Calculated properties

Formula; Symmetry; Case; experiment; Theory; Remark; Result
β-GaS; P63/mmc; -; band gap 2.55 eV (derivative of transmittance and reflectance spectra); HSE06+D3(BJ); -; "calculated widest gap in the density of states around E_F 2.393 eV; calculated energy of the lowest unoccupied state relative to the highest occupied state 2.393 eV"
hexagonal potassium lithium sulphate; -; neutral vacant O site (2-fold site), 42-atom simulation cell; -; vdW-DF-C09; -; "calculated widest gap in the density of states around E_F 4.576 eV; calculated energy of the lowest unoccupied state relative to the highest occupied state 4.576 eV"
ordered Mg0.2Cd0.8O; I-4, tetragonal; S dopant on an O site (next to 4 Cd), substitution level 1/20; -; DFT-HSE06; -; "calculated widest gap in the density of states around E_F 1.572 eV; calculated energy of the lowest unoccupied state relative to the highest occupied state 1.572 eV"
LiZn2GaSe4; I-42m; neutral Se vacancy, 40-atom cell; -; r²SCANh; -; "calculated widest gap in the density of states around E_F 2.907 eV; calculated energy of the lowest unoccupied state relative to the highest occupied state 2.907 eV"
HMnCl3; P-1, triclinic; neutral vacant Mn site, 30-atom simulation cell; -; DFT-HSE06; not the ground state; "calculated widest gap in the density of states around E_F 1.690 eV; calculated energy of the lowest unoccupied state relative to the highest occupied state 0.321 eV; total magnetization of the cell 23 Bohr magnetons; largest single-site spin moment (m_max) 4.561 Bohr magnetons"
ordered Ge0.25Si0.75; P-4m2, tetragonal; Sn dopant on a Si site (site 3 of 4), substitution level 1/24; -; DFT-r2SCAN; -; "calculated widest gap in the density of states around E_F 0.625 eV; calculated energy of the lowest unoccupied state relative to the highest occupied state 0.625 eV"
Mg2C3; Pnnm; Bi substituting for Mg, 1 in 16; -; BEEF-vdW; -; "calculated widest gap in the density of states around E_F 0.911 eV; calculated energy of the lowest unoccupied state relative to the highest occupied state 0.000 eV"
beta-magnesium molybdate; C2/m, monoclinic; Ge dopant on an O site (site 2 of 5), substitution level 1/32; MgMoO4 (C2/m): optical gap 4.97 eV (the energy at which the edge's Urbach tails converge, from 100 to 500 K, by optical absorption, on a single crystal); DFT-HSE06; -; "calculated widest gap in the density of states around E_F 1.627 eV; calculated energy of the lowest unoccupied state relative to the highest occupied state 1.196 eV; total magnetization of the cell 2 Bohr magnetons"